| Crystal | Symmetry | System | Theory | Remark | Computed band gap [eV] | measured |
|---|---|---|---|---|---|---|
| ordered Si0.5Ge0.125Sn0.375 | No. 8 | +2% uniaxial strain along [100] | GGA-PBEsol | - | 0.00 | - |
| ordered Ga0.5Al0.5N | No. 156 | +2% biaxial strain in the (0001) plane, other dimensions held | GW (G0W0 from PBE) | - | 3.97 | - |
| MnCdSeTe | No. 160 | - | PBE+U | not the ground state | 0.65 | - |
| CdZnSe2 | I-42d | - | HSE06@PBE | - | 1.60 | CdZnSe2 (alloy, F-43m): band gap 2.1 eV (experimental value quoted from Adachi's 2009 compilation) |
| Ti2SnSrO6 | No. 123 | - | LDA (VWN) | - | 1.50 | - |
| ordered SnS0.5Se1.5 | No. 5 | - | HSE06+D3(BJ) | - | 2.15 | - |
| ordered Ge0.5Si0.5O2 | No. 9 | -1.6% biaxial strain in the (001) plane | r²SCAN | - | 4.80 | - |
| ZrNbGeO6 | No. 156 | - | MS2 | - | 0.00 | - |
| AgCuK4P2 | No. 12 | - | GGA-PBE | - | 1.18 | - |
| ordered Ga0.5Al0.5P0.5Sb0.5 | No. 160 | +3% biaxial strain in the (10-10) plane, other dimensions held | HSE | - | 0.74 | - |
| SnVAs2Cl2 | No. 10 | at 1 GPa | LDA | - | 0.00 | - |
| 2H-tin(IV) sulfide | No. 164 | -3.6% uniaxial strain along [1-100] | HSE06@PBE | - | 1.85 | unstrained SnS2 (P-3m1): band gap 2.2 eV (298 K, direct) |